Crystal & Symmetry & System & Functional & Volume per atom [Å³/atom] & observed \\
\hline
orthorhombic CsCuCd3Te4 & C222 & - & r²SCAN+rVV10 & 34.4 & - \\
hexagonal Ti2Cd5Zn2B2 & P-6m2 & - & DFT-r2SCAN & 16.2 & - \\
tetragonal K2Hg(NO3)4 & P-421c & NSP calculation & r²SCANh & 17.4 & - \\
monoclinic Rb3AcBr6 & P21/c & - & r²SCAN+rVV10 & 40.8 & - \\
tetragonal antimony oxychloride (SbOCl) & P4/nmm & - & r²SCAN+rVV10 & 17.7 & SbOCl (P21/c): volume 22.66 Å³/atom (diffraction) \\
hexagonal GdGaAl & P63/mmc & - & DFT-r2SCAN & 21.9 & - \\
rhombohedral Ba3H5Cl & R3m & - & r²SCAN+rVV10 & 20.6 & - \\
tetragonal Sc2MgSi2 & P4/mbm & - & DFT-PBE & 18.7 & - \\